DFT results

Crystal, Space group, System, Functional, Remark, Result, experimental value
Hf2ZrNb2N5, #71, -, WC, -, calculated bandgap 0.00 eV, -
ZrMnSn, #189, -, DFT-PBE, -, average volume per atom 19.8 Å^3/atom, -
Ge2ZrSnO6, R3m, at 3 GPa, DFT-PBEsol, -, volume change -2.522 %, -
LiNbO3-type MnTiO3, -, at 2.5 GPa, DFT-PBEsol, -, m_e* 1.82 m₀, -
rutile VO2, -, (001)-plane biaxial strain: -1.2%, DFT-PBE, -, calculated bandgap 0.00 eV, "unstrained VO2 (monoclinic): band gap = 0.6 eV (semiconducting phase, approximate value)"
Sn2SbCl, #187, -, DFT (r2SCAN), -, bulk modulus 38 GPa, -
alpha-B6O, -, uniaxially strained by -1.6% along [1-100], DFT-PBEsol, -, average volume per atom 7.2 Å^3/atom, unstrained B6O (R-3m): volume = 7.37 Å³/atom (diffraction)
TiSiC2, #156, (0001)-plane biaxial strain: +1.2%, DFT (LDA), -, reciprocal of the direction-averaged inverse hole effective mass 0.360 m₀; energy difference ΔE with respect to the unstrained lattice 3.000 meV per atom; ⟨σ_∥⟩ (tension positive) 3.554 GPa, -
NiSe, #131, uniaxially strained by -1.5% along [001], PET-OMat-S (machine-learned potential), -, lowest optical-branch frequency at the BZ center (negative for an imaginary mode) 129.5 1/cm, -
C15 CaPt2, #227, -, DFT (r2SCAN), -, bulk modulus 149 GPa, -
Na2MnInF7, Ima2, -, DFT (r2SCAN), -, maximum site-projected spin moment 4.600 μ_B, -
WSSe, -, "2D sheet, under an in-plane biaxial strain of +1.6%", DFT-PBEsol, doubtful, E_vac − E_CBM 4.23 eV, -
Lu2CoAl8, #123, shear strain of +0.75% between the [100] and [001] directions, PET-OMAD-S (machine-learned potential), -, energy difference ΔE with respect to the unstrained lattice 0.197 meV per atom; tangential stress 0.481 GPa, -
ordered Zr0.5Ti0.5Se2, #10, (100)-plane biaxial strain: +3%, PBE+D3(BJ), -, length of lattice vector a 5.842 angstrom; cell length b 3.721 angstrom; unit-cell edge length c 6.453 angstrom; ρ_calc 5.385 g cm⁻³; nearest-neighbor distance averaged over all atoms 2.606 angstrom; shortest Zr–neighbor distance in the first coordination shell 2.685 angstrom, -
WMoSeTe3, Pm, +2% biaxial strain in the (001) plane, PBE+D3(BJ), -, length of lattice vector a 6.278 angstrom; cell length b 3.499 angstrom; unit-cell edge length c 12.98 angstrom; ρ_calc 8.637 g cm⁻³; nearest-neighbor distance averaged over all atoms 2.696 angstrom; shortest Mo–neighbor distance in the first coordination shell 2.632 angstrom, -
Ruddlesden-Popper Sr2SnO4, #139, -, HSE06@PBE, -, "calculated direct gap E_g,dir 4.901 eV", "Sr2SnO4 (Cmce): optical gap = 4.6 eV (roughly, at an unstated temperature, by optical absorption)"
B20 CoSi, -, -, DFT-PBEsol, -, average volume per atom 10.6 Å^3/atom, -
Sn4SSeTe2, #12, -, SevenNet-0 (machine-learned potential), -, shear modulus (VRH average) 19.28 GPa; aggregate Young's modulus Y (VRH) 49.67 GPa, -
Co2FeCd, #225, -, revPBE, -, average volume per atom 13.6 Å^3/atom, -
Al4P2AsSb, #25, uniaxially strained by -2% along [010], DFT-PBEsol, -, length of lattice vector a 4.028 angstrom; cell length b 7.899 angstrom; unit-cell edge length c 5.738 angstrom; ρ_calc 3.334 g cm⁻³; nearest-neighbor distance averaged over all atoms 2.424 angstrom; shortest Al–neighbor distance in the first coordination shell 2.389 angstrom, -
ordered Cd0.5Hg0.5Te, #115, uniaxially strained by +1% along [100], PET-MAD-S 1.6 (machine-learned potential), without LO-TO splitting, highest optical phonon frequency at Γ 143 1/cm, -
CoPt2RuSi4, Pm, at 1.5 GPa, DFT (r2SCAN), -, average volume per atom 13.7 Å^3/atom, -
Mg2ZnO3, #187, "[1-100] axis strained by +2.4%, remaining dimensions unchanged", DFT-PBEsol, -, calculated bandgap 1.78 eV, -
LiZr4N4Cl4, #166, (0001)-plane biaxial strain: +0.75%, PBE+D3(BJ), -, electronic DOS in a window of about ±0.4 eV centered on the Fermi energy 0.151 states/eV per atom; energy difference ΔE with respect to the unstrained lattice 1.342 meV per atom; ⟨σ_∥⟩ (tension positive) 1.853 GPa, -
Ti3GeO8, P3m1, -, GFN1-xTB (tight binding), doubtful, reciprocal of the direction-averaged inverse hole effective mass 2.327 m₀, -
Bi2SbS3, #164, at 1.5 GPa, DFT-PBE, doubtful, DOS(E_F) 0.570 states/eV per atom, -
IrCu3Al8, #21, (010)-plane biaxial strain: -3%, DFT-PBE, -, electronic DOS in a window of about ±0.4 eV centered on the Fermi energy 0.359 states/eV per atom; ⟨σ_∥⟩ (tension positive) -7.322 GPa, -
CdHgCa2S4, #156, -, DFT (r2SCAN), -, calculated bandgap 1.21 eV, -
Sc2ZrAs2Se2, Pmmm, -2% biaxial strain in the (001) plane, PET-OMAD-S (machine-learned potential), -, average volume per atom 21.1 Å^3/atom, -
ordered In1.5Ga0.5O3, #146, (10-10)-plane biaxial strain: -1.6%, DFT-PBEsol, -, m_e* 0.17 m₀, -
Hf2VCN2, P-3m1, -, SevenNet-0 (machine-learned potential), -, lowest optical-branch frequency at the BZ center (negative for an imaginary mode) 91.74 1/cm, -
Sc2CS, #160, -, DFT-PBE, -, average volume per atom 20.0 Å^3/atom, -